Calculated properties

| compound | symmetry | system | experiment | method | remark | result |
|---|---|---|---|---|---|---|
| cotunnite (Cl2Pb) | - | - | - | rev-vdW-DF2 | - | hole effective mass (harmonic mean over directions) 2.086 m_e |
| intermetallic Ni3AgCu2 | P3m1 | - | - | r²SCAN | - | ΔHf 0.16 eV/atom |
| titanium selenide (TiSe2) | R-3m | at 4 GPa | TiSe2 (P-3m1) at ambient pressure: band gap 0.07 eV | HSE06+D3(BJ) | - | calculated electronic band gap 0.00 eV |
| vanadium tin germanide (V6SnGe) | Pm-3 | - | - | HISS | - | compression modulus 207 GPa |
| magnesium rhodium sulfide (MgRh2S4) | Fd-3m | - | - | LDA | - | effective mass of electrons 0.39 m_e |
| zinc cobalt oxide (ZnCoO2) | Pmmm | - | - | r²SCAN | - | maximum atom-resolved spin moment 2.545 μ_B |
| lanthanum molybdenum oxide (La2MoO6) | I-42m | - | band gap 3.65 eV (powder, absorption edge from reflection spectrum) | HSE | - | calculated direct gap Eg,dir 5.059 eV |
| copper cadmium tin sulfide (Cu2CdSnS4) | C2 | - | - | TPSSh | doubtful: it includes the strain energy of another functional's geometry | energy relative to the I-42m ordering 5.221 meV/atom |
| Fe4PdPtB4 | P4/m | spins alternating (001) planes | - | HSE | - | electronic DOS in a window of about ±0.4 eV centered on the Fermi energy 0.338 states/eV per atom; maximum atom-resolved spin moment 3.015 μ_B |
| calcium magnesium germanide (CaMg2Ge2) | I4/mmm | - | - | r²SCAN | - | electronic DOS in a window of about ±0.2 eV centered on the Fermi energy 0.289 states/eV per atom; Hill shear modulus 31.71 GPa; Young's modulus (Voigt–Reuss–Hill average) 79.69 GPa; C11 111.9 GPa; C12 16.53 GPa; C13 29.16 GPa |
| CdHg3Zn4Se8 | P3m1 | - | - | r²SCAN | - | compression modulus 56 GPa |
| CsHBr2 | I4/mcm | - | - | GGA-PBEsol | doubtful | hole effective mass (harmonic mean over directions) 1.099 m_e |
| scandium sulfide (Sc2S3) | Fddd | +1.2% biaxial strain in the (001) plane | - | r²SCAN | doubtful | effective mass of electrons 0.51 m_e |
| wurtzite CdS | P63mc | +1% biaxial strain in the (10-10) plane | unstrained CdS (P63mc): volume 25.12 Å³/atom (diffraction) | MACE-MPA-0 (machine-learned potential) | - | mean atomic volume 26.5 Å³/atom |
| CdSSnTe | P1 | - | - | PET-OMat-S (machine-learned potential) | - | Hill shear modulus 8.09 GPa; Young's modulus (Voigt–Reuss–Hill average) 21.25 GPa; highest Γ-point phonon frequency of the simulation cell 250.5 cm⁻¹; energy relative to the P21/m ordering 3.686 meV/atom; Poisson's ratio (Hill) 0.313; vL (polycrystal) 2.260 km s⁻¹ |
| potassium aluminum fluoride (K3AlF6) | Fm-3m | started as Fm-3m | K3AlF6 (I41/a): formation enthalpy -3330 kJ/mol (298 K, thermochemical tables) | PET-MAD-S 1.6+D3(BJ) (machine-learned potential) | - | ΔHf -3.48 eV/atom |
| BaRh3Zn2 | P6/mmm | -3.6% biaxial strain in the (0001) plane, other dimensions held | - | r²SCAN | doubtful: the average over energy may be far from the value at the Fermi level itself, and can even change the other way | electronic DOS in a window of about ±0.2 eV centered on the Fermi energy 0.899 states/eV per atom |
| O12Sc6Te | R-3 | at 12 GPa | - | PBE0 | - | calculated direct gap Eg,dir 6.630 eV; median photon energy of the optical transitions 11.22 eV |
| ZrMoCN | R3m | at 3 GPa | - | rSCAN | - | electronic DOS in a window of about ±0.2 eV centered on the Fermi energy 0.363 states/eV per atom; average electron speed at the Fermi level 5.088 10⁵ m/s |
| BiGe2O3 | C2/m | - | - | revTPSS | - | electronic DOS in a window of about ±0.4 eV centered on the Fermi energy 0.192 states/eV per atom |
| Re3SSe5 | Cm | - | - | rev-vdW-DF2 | - | electronic DOS in a window of about ±0.2 eV centered on the Fermi energy 0.477 states/eV per atom |
| As4BGa4P | Imm2 | +1% biaxial strain in the (100) plane | - | HSE | - | calculated direct gap Eg,dir 1.030 eV; strain-induced change in total energy 2.422 meV/atom; mean in-plane stress σ∥ (positive = tensile) 1.905 GPa |
| HfSe | Cmcm | - | - | r²SCAN | - | calculated electronic band gap 0.00 eV |
| intermetallic CaLaIn4 | F-43m | - | - | MACE-MPA-0 (machine-learned potential) | without LO-TO splitting | highest optical phonon frequency at Γ 162 cm⁻¹ |
| calcium molybdenum fluoride (CaMoF6) | R-3m | on the lattice of SrMoF6 | - | GGA-PBEsol | - | net magnetic moment μ 0.25 μB/atom |
| PS3F | Pc | +3.6% biaxial strain in the (100) plane | - | HSE06+D3 | - | lattice parameter a 5.964 Å; b-axis lattice constant 6.754 Å; unit-cell parameter c 7.354 Å; crystallographic density Dx 1.927 g/cm3; average nearest-neighbor distance ⟨dNN⟩ 1.816 Å; minimum distance from S to its nearest neighbors 1.888 Å |
| WSi2 | Pnma | -1.6% biaxial strain in the (001) plane | - | GGA-PBEsol | - | electronic DOS in a window of about ±0.4 eV centered on the Fermi energy 0.108 states/eV per atom; strain-induced change in total energy 10.58 meV/atom; mean in-plane stress σ∥ (positive = tensile) -7.764 GPa |
| intermetallic RhAgCu5Al | Pmm2 | +3.38% shear strain between [010] and [001] | - | r²SCAN | - | average nearest-neighbor distance ⟨dNN⟩ 2.526 Å; minimum distance from Ag to its nearest neighbors 2.576 Å |
| P2Se3 | P-3m1 | - | - | LDA | - | mean atomic volume 20.0 Å³/atom |
| MoS3SeW | - | sheet, -1% uniaxial strain in its plane, at right angles to a shortest lattice vector | - | WC | doubtful | IP 5.90 eV |
| In4Bi2SeS | I-4m2 | - | - | SevenNet-0 (machine-learned potential) | - | lowest optical phonon frequency at Γ (imaginary shown as negative) -81.05 cm⁻¹ |
| B2CaSe6Y | R-3 | - | - | HSE | doubtful: the average over energy may be far from the value at the Fermi level itself, and can even change the other way | electronic DOS in a window of about ±0.2 eV centered on the Fermi energy 0.604 states/eV per atom |